First-principles data

With PBE, we obtain for Mn6Os7Ga16 [Fm-3m, no. 225] a net spin moment of 0.62 Bohr magnetons per atom.
When unstrained CdGa2Te4 (I-4) is measured, the volume is 31.32 Å³/atom (diffraction). With PBEsol, we obtain for defect chalcopyrite cadmium gallium telluride (+3.6% biaxial strain in the (001) plane) a volume per atom of 32.2 Å3/atom.
With PBEsol, we obtain for VMoN2 [P-6m2, no. 187] a volume per atom of 9.1 Å3/atom.
When Mg0.5Zn0.5O (alloy, P63mc) is measured, the band gap is 4.5 eV (film). Calculations on ordered Mg0.5Zn0.5O [R-3m, no. 166] with PBE0@PBE yield a calculated direct band gap of 5.880 eV.
With PET-OMAD-S (machine-learned potential), we obtain for W2ReO9 [Cmmm, no. 65] a lowest optical-branch frequency at the BZ center (negative for an imaginary mode) of -53.37 cm-1.
With GW (G0W0@PBE), we obtain for fluorite-type mercuric fluoride a calculated direct band gap of 2.559 eV.
With GFN1-xTB (tight binding), we obtain for GaP (gallium phosphide) (+2.4% biaxial strain in the (001) plane, other dimensions held) a strain-induced change in total energy of 11.84 meV per atom and a mean in-plane normal stress in the tension-positive convention of 3.320 GPa.
With LDA, we obtain for SnSi4C3Ge2 [R3m, no. 160] a formation energy of 0.35 eV/atom.